Computed values

compound  symmetry  system  experiment  method  remark  result
GeNb3C3Sn  Pmm2  +1.5% biaxial strain in the (001) plane, other dimensions held  -  rVV10  without LO-TO splitting  highest Γ-point phonon frequency 604 cm⁻¹
Co3RhSi8  P422, No. 89  -  -  vdW-DF3-opt1  -  V/N 13 Å^3/atom
Mg2Y3In  P-3m1, No. 164  -  -  LDA (VWN)+SOC  -  average DOS within approximately ±0.2 eV of the Fermi level 0.992 states/eV per atom
SnTi2Se6  R-3  -  -  r2SCAN+D3(BJ)  without LO-TO splitting  highest Γ-point phonon frequency 290 cm⁻¹
thortveitite (Sc2Si2O7)  C2/m  +1% uniaxial strain along [001]  -  HSE06 hybrid DFT  -  calculated energy gap 6.4 eV
ordered In0.5Al0.5P  P-4m2, No. 115  (100) plane strained biaxially by -1.5%  -  DFT-LDA  -  V/N 22 Å^3/atom
ScFBrI  R3m, No. 160  -  -  r2SCAN+rVV10  doubtful  electron effective mass m* 1.24 m_e
ordered CaCuSb0.25As0.75  I4mm, No. 107  -  -  SevenNet-l3i5 (machine-learned potential)  -  Hill shear modulus 22.49 GPa; E_VRH 58.63 GPa; maximum zone-centre vibrational frequency of the computational cell 195.2 cm⁻¹; formation energy referenced to the P4/nmm phases of CaCuAs and CaCuSb 20.29 meV per atom; ν_VRH 0.303; aggregate compressional wave velocity V_P 3.944 km s⁻¹
chalcopyrite ZnSiP2  I-42d  -  -  WC  -  V/N 19 Å^3/atom
Pd5PtSn2  I4/mmm, No. 139  -  -  SevenNet-0 (machine-learned potential)  -  transverse wave speed c_T in a polycrystalline solid 1.730 km s⁻¹; Debye temperature from elastic wave velocities 228.3 K
MoCu2  Cmcm  on the lattice of TiCu2  -  HSE06 hybrid DFT  -  average DOS within approximately ±0.4 eV of the Fermi level 0.595 states/eV per atom
PdAuIn4  P4/mmm, No. 123  -  -  DFT (PBEsol)  -  bulk modulus B 82 GPa
ordered KMgP0.5As0.5  P4mm, No. 99  -  -  vdW-DF3-opt2  doubtful: it includes the strain energy of another functional's geometry  E_f -0.7 eV per atom
YInN2  Pmn21  -  -  r2SCAN meta-GGA  -  density 5.690 g/cm³; ⟨d_NN⟩ 2.198 Å; cell parameter a 3.648 Å; b lattice parameter 7.273 Å; c-axis lattice parameter 5.097 Å; Y-site bond length averaged over the 4 nearest neighbours 2.257 Å
ScN (scandium mononitride)  R3m, No. 160  -  ScN (rock-salt, Fm-3m): smallest direct gap = 2.1 eV  HSE06 hybrid DFT  -  calculated smallest direct gap 3.875 eV
TiCo2Ga  Fm-3m, No. 225  (001) plane strained biaxially by +3%  -  WC  -  average DOS within approximately ±0.2 eV of the Fermi level 0.552 states/eV per atom; average v_F 2.408 10⁵ m/s; spin polarisation of the electronic states near the Fermi level 48.53 %; largest on-site spin moment 0.552 Bohr magnetons
chalcopyrite CuGaTe2  I-42d  +3% uniaxial strain along [100]  -  DFT (PBEsol)  -  strain energy 3.603 meV per atom; σ_uniaxial (tensile > 0) 1.480 GPa
YCdSi  P-62m, No. 189  -  -  DFT (PBEsol)  -  bulk resistivity at room temperature 85 μΩ cm
NbIrCo4  F-43m, No. 216  -  -  PBEsol+DMFT  -  largest long-lived d-shell local moment in the paramagnetic state 0.612 Bohr magnetons; max. instantaneous d moment 1.740 Bohr magnetons; quasiparticle mass enhancement 1.819
Cs2CaH2F2  I4/mmm  at 2 GPa  -  PBE0+SOC  -  wavenumber of the lowest-lying optical phonon at the Brillouin zone centre (negative if imaginary) 54.36 cm⁻¹
Nb4Ti3Mo2  P-3m1, No. 164  at the lattice parameters of Nb4W3Mo2  -  PBEsol+DMFT  -  largest long-lived d-shell local moment in the paramagnetic state 0.291 Bohr magnetons; max. instantaneous d moment 1.755 Bohr magnetons; quasiparticle mass enhancement 1.177
zircon-type lutetium orthophosphate  I41/amd, No. 141  -  thermal conductivity = 11.97 W/(m K) (polycrystal, 98% dense, 293 K, from thermal diffusivity and specific heat)  DFT (PBEsol)  -  wavenumber of the lowest-lying optical phonon at the Brillouin zone centre (negative if imaginary) 114.5 cm⁻¹; orientation-averaged phonon thermal conductivity at 300 K 13.77 W m⁻¹ K⁻¹; in-plane (⊥ c) lattice thermal conductivity at 300 K 12.50 W m⁻¹ K⁻¹; phonon thermal conductivity along the c-axis at 300 K 16.30 W m⁻¹ K⁻¹; mean phonon thermal conductivity κ_ph at 300 K, excluding phonon-isotope scattering 13.79 W m⁻¹ K⁻¹
ordered Hf0.5Zr0.5S1.5Se0.5  Pm, No. 6  -  -  WC  doubtful: it includes the strain energy of another functional's geometry  E_f -1.5 eV per atom
ordered MoSi0.5Ge0.5  P2/m, No. 10  -  -  PET-OMAD-S (machine-learned potential)  -  Hill shear modulus 62.17 GPa; E_VRH 167.9 GPa; ν_VRH 0.350; aggregate compressional wave velocity V_P 5.701 km s⁻¹; transverse wave speed c_T in a polycrystalline solid 2.739 km s⁻¹; Debye temperature from elastic wave velocities 374.6 K
Ir2SnPb3  Pn-3m, No. 224  -  -  r2SCANh  -  V/N 23 Å^3/atom
MgHgTe2  P-4m2  -  -  HSE06 hybrid DFT  -  calculated energy gap 1.4 eV
ordered In0.5Ga0.5As0.5Sb0.5  Pmn21, No. 31  -  -  r2SCAN meta-GGA  without LO-TO splitting  highest Γ-point phonon frequency 246 cm⁻¹
chalcopyrite magnesium germanium diphosphide  -  -  -  MACE-MPA-0 (machine-learned potential)  without LO-TO splitting  highest Γ-point phonon frequency 340 cm⁻¹
MnCuGa  P63/mmc  +0.8% biaxial strain in the (11-20) plane  -  r2SCAN meta-GGA  -  strain along the (11-20) plane normal -0.461 %
ordered Mg0.4Hg0.2Zn0.4S  I-4m2, No. 119  at 1.5 GPa  -  HSE06 hybrid DFT  -  calculated energy gap 2.6 eV
SrGeAs2O8  C2/m, No. 12  -  -  PBEsol+U  -  electron effective mass m* 0.43 m_e
Sn2Nb2O7  C2/m, No. 12  -  -  evGW0@r2SCAN  -  calculated smallest direct gap 3.393 eV